Calculated properties

Crystal	Symmetry	System	Functional	Remark	Result	measured
AuCuO₄Pb₂	P4/mmm	-	DFT-r2SCAN	-	volume per atom 15.4 Å^3/atom	-
Li₂NaO₉Ta₃	P3̄m1	-	DFT-PBEsol	-	mh* (harmonic average over directions) 1.700 m₀	-
At₂Cd	I4̄2d	-	PET-MAD-S 1.6 (machine-learned potential)	-	C44 6.60 GPa; maximum zone-centre vibrational frequency of the computational cell 130.8 cm^-1; Poisson's ratio (Voigt–Reuss–Hill average) 0.348; aggregate compressional wave velocity VP 1.652 km/s; polycrystalline transverse sound velocity 0.797 km/s; elastic Debye temperature θD 75.70 K	-
S₃SbY₄	Cmmm	-	MACE-MPA-0 (machine-learned potential)	-	lowest zone-center optical phonon frequency (negative if imaginary) 75.24 cm^-1	-
Cd₆HgS₆Se	R3m	-	Stillinger-Weber (force field)	-	volume per atom 25.3 Å^3/atom	-
Cl₂Hg₃Te₂	I2₁3	-	DFT-r2SCAN	-	volume per atom 30.2 Å^3/atom	volume = 29.01 Å³/atom (diffraction)
AlBIn₂N₄	I4̄	+2% uniaxial strain along [110]	DFT-PBEsol	-	elastic strain energy 3.287 meV per atom; uniaxial stress (tension positive) 4.853 GPa	-
ordered PbHf₀.₅Ti₀.₅O₃	Cm	-	PBEsol+U	-	aggregate compressional wave velocity VP 4.498 km/s; polycrystalline transverse sound velocity 2.270 km/s; elastic Debye temperature θD 313.7 K	-
ordered CsRb₀.₅K₀.₅ClF	P2/m	-	DFT-PBEsol	doubtful	mh* (harmonic average over directions) 4.222 m₀	-
ordered Sn₀.₂₅Ge₀.₇₅S₀.₅Se₀.₅	R3m	-1% biaxial strain in the (0001) plane	DFT-PBEsol	-	elastic strain energy 1.364 meV per atom; average in-plane stress (tensile positive) -1.003 GPa	-
Mg₄ScSr	F4̄3m	+2.4% uniaxial strain along [110]	DFT (LDA)	-	DOS within ~0.2 eV of EF 0.936 states/eV per atom	-
ordered In₀.₅Ga₀.₅P₀.₅As₀.₅	P3m1	-1.6% biaxial strain in the (10-10) plane	DFT-PBEsol	without LO-TO splitting	highest optical phonon frequency at Γ 364 cm^-1	-